WNi3P4 in P6_3/mmc by r2SCAN+rVV10 => formation energy from the elements -0.5 eV/atom
Pt2Al in Pnma, non-spin-polarized by r2SCAN => formation energy from the elements -0.9 eV/atom [experiment: Pt2Al (Pmma): formation enthalpy = -264 kJ/mol, or -0.9121 eV/atom (quoted from the de Boer 1988 and Pretorius 1991 compilations)]
Sn3MoO6 in P-1 by r2SCAN+rVV10 => formation energy from the elements -1.8 eV/atom
Ag3Sn5Bi2 in P4/mmm by r2SCAN+rVV10 => formation energy from the elements 0.1 eV/atom
CoNbTe2 in P2_1/c by r2SCAN+rVV10 => formation energy from the elements -0.4 eV/atom
Ca3HfAu4InBi3 in P-43m by r2SCAN => formation energy from the elements -0.6 eV/atom
InWN3 in Pna21 by r2SCAN => formation energy from the elements -0.2 eV/atom
Sr3RuO5 in C2/c by r2SCAN => formation energy from the elements -2.5 eV/atom
high-temperature Na2Ti3Cl8 by r2SCANh => formation energy from the elements -2.0 eV/atom
Sn3Si3Bi in P1 by r2SCAN => formation energy from the elements 0.1 eV/atom
Ca3HfO5 in P2_1/c by r2SCAN => formation energy from the elements -3.4 eV/atom
AuGaTiS4 in C2/m by r2SCAN+rVV10 => formation energy from the elements -0.8 eV/atom
Ge3Si in R-3m by r2SCAN => formation energy from the elements 0.0 eV/atom
Zn4MoN4 in P21 by r2SCAN => formation energy from the elements -0.3 eV/atom
NiAuTe in Cc by r2SCAN+rVV10 => formation energy from the elements -0.1 eV/atom
YCu3Sb3 in Pmn2_1 by r2SCAN+rVV10 => formation energy from the elements -0.4 eV/atom
AlRuVO5 in Cc by r2SCAN+U => formation energy from the elements -2.3 eV/atom
HfAuGa in F-43m by r2SCAN => formation energy from the elements -0.6 eV/atom
BaYCuO3 in P2_1/m by r2SCAN => formation energy from the elements -2.7 eV/atom
Sc4BN5 in Cmc2_1 by r2SCAN => formation energy from the elements -1.9 eV/atom
BiMg2Se3F in C2/m by r2SCAN+rVV10 => formation energy from the elements -1.5 eV/atom
ZrOs3 in Pm-3m by r2SCAN => formation energy from the elements 0.0 eV/atom
AlHf2O3 in Pmmn by r2SCAN => formation energy from the elements -2.8 eV/atom
IrV2O5 in Pc by r2SCAN+U => formation energy from the elements -1.9 eV/atom